DFT results

- MnP-type iron arsenide (Pnma, no. 62), +2.4% biaxial strain in (010), no Poisson relaxation: WC calculated band gap 0.00 eV; vs experiment: unstrained FeAs (Pnma): band gap = 0 eV (metallic, no gap)
- Mn2GaAl2Si (P4mm, no. 99): r2SCAN+rVV10 calculated band gap 0.00 eV
- La4ZrSi2O12 (R-3, no. 148), -1.6% equibiaxial strain in (0001): DFT (PBEsol) calculated band gap 3.85 eV
- MgZnO2 (P3m1), +3% biaxial strain in the (0001) plane, other dimensions held: DFT (PBE) calculated band gap 1.37 eV; vs experiment: Mg0.5Zn0.5O (alloy): band gap = 4.5 eV (film)
- Mn4GaAlC4 (C2/m, no. 12), lattice fixed to that of Mn4GaAlB4: WC calculated band gap 0.00 eV
- Sr2SnTiO6 (Fm-3m, no. 225), +1.2% [110] uniaxial strain: rev-vdW-DF2 calculated band gap 3.09 eV
- rock-salt InN (Fm-3m): DFT-LDA calculated band gap 0.27 eV; vs experiment: InN (phase not stated): band gap = 0.7 eV (typical value)
- GeSiO4 (Pc): PBE0@PBE calculated band gap 7.42 eV
- ZrPdSe4 (P2/m, no. 10), +2.4% [001] uniaxial strain, lateral dimensions fixed: r2SCAN+rVV10 calculated band gap 0.00 eV
- TaNbSi2 (R-3m, no. 166), under 4 GPa pressure: WC calculated band gap 0.00 eV
- NaLaTi2O6 (P4/mmm), at 12 GPa: PBE0 calculated band gap 4.33 eV
- Ge3SO6 (Cmcm, no. 63), under 1 GPa pressure: rev-vdW-DF2 calculated band gap 2.76 eV
- GeSb2Se4, atomically thin sheet: HSE06@PBE calculated band gap 0.49 eV
- Mg2GeSiN4 (Pc, no. 7): DFT (PBE) calculated band gap 3.23 eV
- Ga2AlNP2 (Imm2), at 10 GPa: HSE06@PBE calculated band gap 1.28 eV
- Hf3Mo2WC3N3 (P31m): DFT (PBEsol) calculated band gap 0.00 eV